{"compound": "Ba6SbB3S12", "space_group": "P21/c", "method": "DFT (r2SCAN)", "a [Å]": 12.987, "b lattice parameter [Å]": 21.230, "unit-cell parameter c [Å]": 8.500, "β angle [degrees]": 101.90}
{"compound": "Sb2O5", "space_group": "C2/c", "method": "AM05", "volume per atom [Å³/atom]": 12, "experiment": "volume 11.37 Å³/atom (diffraction)"}
{"compound": "CrB", "space_group": "Cmcm", "method": "AM05", "net magnetic moment μ [μB/atom]": 0.0}
{"compound": "NaYTe4O10", "space_group": "P4_2/nbc", "method": "B3LYP", "volume per atom [Å³/atom]": 18, "experiment": "volume 16.82 Å³/atom (298 K, diffraction)"}